We ran DFT-r2SCAN on the (101) facet of Ta2BC (Cmcm) and found that its work function Φ is 4.0 eV.
We ran r2SCAN+rVV10 on CoGeNS2 (P1) and found that its volume is 20 Å³ per atom.
When TlLaCu6O8 (Fm-3m) is calculated with r2SCAN+U, the formation energy per atom is -1.1 eV atom⁻¹.
We ran DFT-r2SCAN on NaAtF6 (R-3) and found that its magnetization M is 0.0 μB per atom.
When HgNi4O5 (R-3m) is calculated with r2SCAN+U, the calculated smallest valence-to-conduction band separation at the same k-point is 1.39 eV.
When TiGe3N5 (P3m1) is calculated with DFT-r2SCAN, the formation energy per atom is -0.5 eV atom⁻¹.
When CuMgZnInSe4 (I-4) is calculated with r2SCAN+rVV10, the magnetization M is 0.0 μB per atom.
When Co2GaF7 (P2_1/c) is calculated with r2SCAN+U, the largest atomic magnetic moment is 2.64 Bohr magnetons, the magnetisation μ0M is 0.00 T and the energetic preference for ferromagnetism over the lowest-lying alternative ordering is -6 meV per magnetic atom.
In the lab, ZrS3 (P21/m) shows an optical gap of 2.17 eV (monoclinic, single crystal, optical transmission). We ran DFT-HSE06 on zirconium trisulphide (P2_1/m) and found that its calculated bandgap is 2.0 eV.
When LiMn4Pt3 (Pmmm) is calculated with DFT-r2SCAN, the ρ_calc is 11.68 g/cm3, the E_hull (compound itself excluded from the hull) is 47 meV per atom, the cohesive energy is 4.51 eV atom⁻¹ and the density of states at the Fermi energy is 0.42 per eV per atom.
We ran DFT-r2SCAN on Zr2W3Mn (P6_3/mmc) and found that its formation energy per atom is -0.1 eV atom⁻¹.
When BaLaSbO5 (P-1) is calculated with DFT-r2SCAN, the calculated bandgap is 3.6 eV.
When the (11-1) facet of K14(TeSe2)(PO4)4 (P1) is calculated with DFT-r2SCAN (remark: may be polar), the surface formation energy is 0.4 J/m2.
When the (102) surface of Ta3Ni4Sn4 (I-42m) (no spin) is calculated with DFT-r2SCAN, the work function Φ is 4.5 eV.
We ran r2SCAN+rVV10 on Fe2SiO3Se (P2_1/c) and found that its magnetization M is 0.0 μB per atom.
We ran DFT-r2SCAN on SrFeAsO (Pm) and found that its ρ_calc is 5.47 g/cm3, its E_hull (compound itself excluded from the hull) is 10 meV per atom, its cohesive energy is 4.58 eV atom⁻¹ and its density of states at the Fermi energy is 0.17 per eV per atom.
When MgBeTe2 (I-42d) is calculated with r2SCAN+rVV10, the magnetization M is 0.0 μB per atom.
When manganese diphosphide (Pnnm) is calculated with r2SCAN+rVV10, the ρ_calc is 4.82 g/cm3, the cohesive energy is 3.95 eV atom⁻¹ and the density of states at the Fermi energy is 0.271 per eV per atom.
When VCu3P2 (C2/m) is calculated with r2SCAN+rVV10, the ρ_calc is 6.71 g/cm3, the E_hull (compound itself excluded from the hull) is 61 meV per atom, the cohesive energy is 4.38 eV atom⁻¹ and the density of states at the Fermi energy is 0.23 per eV per atom.
We ran DFT-r2SCAN on HfCo2Si2 (I4/mmm) (nonmagnetic calculation) and found that its volume is 13 Å³ per atom.
Experiment gives InVO4 (phase not stated) a density of 4.61 g/cm³ (crystalline phase). When indium orthovanadate (P2_1/m) is calculated with DFT-r2SCAN, the ρ_calc is 6.09 g/cm3, the E_hull (compound itself excluded from the hull) is 188 meV per atom and the cohesive energy is 5.15 eV atom⁻¹.
When Ca2PdIrF8 (P-1) is calculated with DFT-HSE06, the largest atomic magnetic moment is 1.06 Bohr magnetons and the magnetisation μ0M is 0.00 T.
When ScCr2Co (R3m) is calculated with DFT-r2SCAN, the formation energy per atom is 0.0 eV atom⁻¹.
When CaBiFeO4 (Pc) is calculated with r2SCAN+U, the formation energy per atom is -2.0 eV atom⁻¹.
When ilmenite-type calcium metaplumbate (R-3) is calculated with DFT-r2SCAN, the formation energy per atom is -2.0 eV atom⁻¹.
Experimentally, Cu2S (P43212) has a volume of 15.02 Å³/atom (diffraction). When dicopper sulfide (Cmcm) (nonmagnetic calculation) is calculated with r2SCAN+rVV10, the volume is 16 Å³ per atom.
We ran PBEsol+DMFT at 600 K on Ca3ZnCoO6 (R-3c) (double counting: following, kelvin: 600) and found that its magnetic-ion share of the DOS at whichever edge of that gap has the smaller share is 74 %.
We ran DFT-r2SCAN on La4SbO4I (P-1) and found that its high-frequency dielectric constant ε∞ (r2SCAN) is 6.77.
When TiTa2O7 (C2/c) (nonmagnetic calculation) is calculated with r2SCAN+rVV10, the volume is 11 Å³ per atom.
When LaCoGe (P4/nmm) is calculated with DFT-r2SCAN, the largest atomic magnetic moment is 1.47 Bohr magnetons, the magnetisation μ0M is 0.00 T, the absolute value of the spin polarization at EF is 0.00 % and the energetic preference for ferromagnetism over the lowest-lying alternative ordering is -40 meV per magnetic atom.
When Ag5BiSeS3 (P-1) is calculated with r2SCAN+rVV10, the volume is 21 Å³ per atom.
When Mn7As3 (C2) is calculated with r2SCAN+rVV10, the formation energy per atom is -0.2 eV atom⁻¹.